Simulation summary

crystal  space group  case  functional  remark  result  expt.
Li2MnN2  P-3m1, trigonal  uniaxial [1-100] strain of +0.75%  r²SCAN  -  average transverse strain -0.204 %  -
MnCoNi2B2  Fmm2  -  PBE  -  cell volume per atom 9 Å³/atom  -
ordered Zr0.25Ti0.75Si  Pm, monoclinic  biaxially strained by -2% in the (001) plane  PBE  -  cell volume per atom 15 Å³/atom  -
RuCo2NiSi8  P4/mmm, tetragonal  pressurized to 4 GPa  GFN1-xTB (tight binding)  -  cell volume per atom 14 Å³/atom  -
Ag5CuSn6  P-3m1, trigonal  -  PET-OMat-S (machine-learned potential)  without LO-TO splitting  highest Γ-point phonon frequency 181 cm^-1  -
V3PdCu3In  P4mm, tetragonal  -  revPBE  -  formation enthalpy 0.0 eV/atom  -
TiS2  P-3m1  -  LDA  -  DOS within ~0.2 eV of EF 0.211 states/eV per atom; mean Fermi velocity ⟨vF⟩ 3.950 10⁵ m/s  -
BaTiO3  Amm2  at 2.5 GPa  rigid-ion Morse (force field)  doubtful  cell volume per atom 13 Å³/atom  BaTiO3 (Amm2) at ambient pressure: volume 12.85 Å³/atom (diffraction)